At the DFT-r2SCAN level, BaO6SrTi2 (space group Fm-3m, #225) shows a calculated bandgap energy of 2.22 eV. In the lab, Ba0.5Sr0.5TiO3 (alloy, Pm-3m) shows an optical gap of 3.2 eV (film, spin-coated at 8000 rpm on Si, annealed at 850 C, Tauc plot from reflectance).
At the DFT-PBEsol level, an isolated sheet of GeSSe (at the lattice parameters of SnSSe) shows a calculated bandgap energy of 0.45 eV.
At the DFT-r2SCAN level, an isolated sheet of MoO6W (strained +1% along both in-plane axes) shows a calculated bandgap energy of 1.74 eV.
According to r2SCAN+D3(BJ), CuInSe2 (space group R3m) (-2.25% biaxial strain in the (10-10) plane) has a calculated bandgap energy of 0.00 eV. Measurements on unstrained CuInSe2 (chalcopyrite, I-42d) find a band gap of 0.99 eV.
According to PW91, Ga2SSe (space group P-3m1, #164) has a calculated bandgap energy of 1.17 eV.
At the DFT-PBE level, C6Hf3NbTa2 (space group C2/m, #12) (+2% isotropic strain within the (001) plane) shows a calculated bandgap energy of 0.00 eV.
At the SCAN level, InN6Y5 (space group C2/m, #12) (at the lattice parameters of Sc5InN6) shows a calculated bandgap energy of 0.96 eV.
According to r2SCAN+D3(BJ), HfS3Se3Zr2 (space group P3m1, #156) (uniaxial ε_[11-20] = -4.5%, ε⊥ = 0) has a calculated bandgap energy of 0.31 eV.
At the r2SCANh level, AlAs5In4 (space group Cm, #8) shows a calculated bandgap energy of 1.01 eV.
At the PBE0 level, Al2PAs (space group P3m1) shows a calculated bandgap energy of 3.10 eV.
According to r2SCAN+rVV10, AgAuB2C2 (space group P-3m1, #164) (-2% isotropic strain within the (0001) plane) has a calculated bandgap energy of 0.00 eV.
According to PBE+D3(BJ), rhombohedral Al4C3 (space group R-3m, #166) (+1% uniaxial strain parallel to [0001]) has a calculated bandgap energy of 1.26 eV. Experimentally, unstrained Al4C3 (R-3m) has a band gap of 3.0 eV (approximate value).
According to HSE06+D3(BJ), CdSeTeZn (space group P3m1, #156) (uniaxial ε_[1-100] = -4.5%, ε⊥ = 0) has a calculated bandgap energy of 1.51 eV.
According to DFT-r2SCAN, AlO4P (space group I-4, #82) (+1% isotropic strain within the (001) plane) has a calculated bandgap energy of 6.45 eV. Experimentally, unstrained AlO4P (phase not stated) has an optical gap of 8.1 eV.
According to DFT (LDA), an isolated sheet of MoS2 (uniaxial ε = +1% along the shortest lattice translation) has a calculated bandgap energy of 1.79 eV.
At the GW (G0W0 from PBE) level, rocksalt BrRb (at 1 GPa) shows a calculated bandgap energy of 6.80 eV. Measurements on BrRb (Fm-3m) at ambient pressure find an optical gap of 6.6 eV (lowest absorption peak).